Calculated properties

When tetragonal lithium indium oxide is calculated with PBEsol, the cell length a is 4.339 Å, the cell parameter along the c axis is 9.269 Å, the volumetric mass density is 5.852 g/cm³, the mean distance to the closest neighbouring atom is 2.174 Å and the minimum interatomic distance is 2.174 Å. When LiInO2 (I41/amd) is measured, a = 4.316, c = 9.347 Å (tetragonal, α-LiFeO2 type, X-ray diffraction).

When Sb at the Si position in LaAu2Si2 (lanthanum gold silicide) [I4/mmm] (under -1% of biaxial strain in the (001) plane, 1 in 10) is calculated with PBEsol, the cell length a is 4.275 Å, the cell parameter along the c axis is 10.49 Å, the doped-site bond distance d_avg, averaged over the 5 nearest neighbours is 2.757 Å and the change in cell volume per atom is 1.807 %.

We ran PBEsol on LaPd2Sb2 (lanthanum palladium antimonide) [P4/nmm] and found that its cell length a is 4.627 Å and its cell parameter along the c axis is 10.40 Å. Measurements on it find a = 4.568, c = 10.266 Å (polycrystal).

When lead selenide [I4/mmm] (under +1% of biaxial strain in the (001) plane) is calculated with PBEsol, the cell length a is 4.407 Å and the cell parameter along the c axis is 6.071 Å.